DFT results

Compound, Space group, Case, Method, Cell volume per atom [Å^3/atom], expt.
NbTi3O8, C2/m, -, PBEsol, 11, -
ordered CdSe0.5Te0.5, "P3m1, No. 156", -3% uniaxial strain along [1-100], bond-order (force field), 30, -
In2PAs, P3m1, -, PBEsol+D3(BJ), 26, -
AgCuAu2Sn2, "Cmcm, No. 63", -1.2% biaxial strain in the (001) plane, r²SCAN, 19, -
Y2Sc4InN7, Cm, -0.75% uniaxial strain along [100], PET-OMAD-S (machine-learned potential), 12, -
ScYO3, "R3c, No. 161", -, PBE, 13, -
ScBN2, "Cm, No. 8", -2% biaxial strain in the (001) plane, PBE, 10, -
V3RhSi2Ge, "Pnma, No. 62", -, PBE, 14, -
In3Ga3NAs5, "Pm, No. 6", -0.8% uniaxial strain along [001], LDA, 22, -
W4Mo3, Fmm2, -2% uniaxial strain along [010], rSCAN, 16, -
Ge2Sc2Te5, "P-3m1, No. 164", P-3m1 order with 29% unlike pairs, vdW-DF-cx, 28, -
HfSnSi2O8, "I-4m2, No. 119", -, r²SCAN, 11, -
SnGe4Se5, Cm, -, MACE-MPA-0 (machine-learned potential), 25, -
HfTaV4, "R-3m, No. 166", -1.5% biaxial strain in the (11-20) plane, PET-MAD-S 1.6 (machine-learned potential), 15, -
ZnTe, -, +1% biaxial strain in the (001) plane, MACE-MPA-0 (machine-learned potential), 30, unstrained ZnTe (F-43m): volume = 28.22 Å³/atom (diffraction)
ZnTlGaO4, "R3m, No. 160", +1.5% biaxial strain in the (10-10) plane, PBEsol, 12, -
InGaAlP3, "Imm2, No. 44", -, PET-OMAD-S (machine-learned potential), 22, -
ordered In0.25Al0.75As, "Pm, No. 6", -, r²SCAN, 24, -
LiPtF6, "R-3, No. 148", -0.75% biaxial strain in the (0001) plane, rSCAN, 12, -
CsCl-type HfCo, -, -, PBEsol, 15, volume = 15.84 Å³/atom (diffraction)
PtCu3Al8, "C222, No. 21", -1.5% biaxial strain in the (001) plane, PBEsol, 15, -
ZrWN2, "P-6m2, No. 187", -, SevenNet-0 (machine-learned potential), 11, -
orthorhombic NaOH, -, +3% biaxial strain in the (001) plane, r²SCAN, 11, unstrained NaOH (P21/m): volume = 10.98 Å³/atom (diffraction)
Cd5ZnO6, P-6m2, -, PBE, 15, -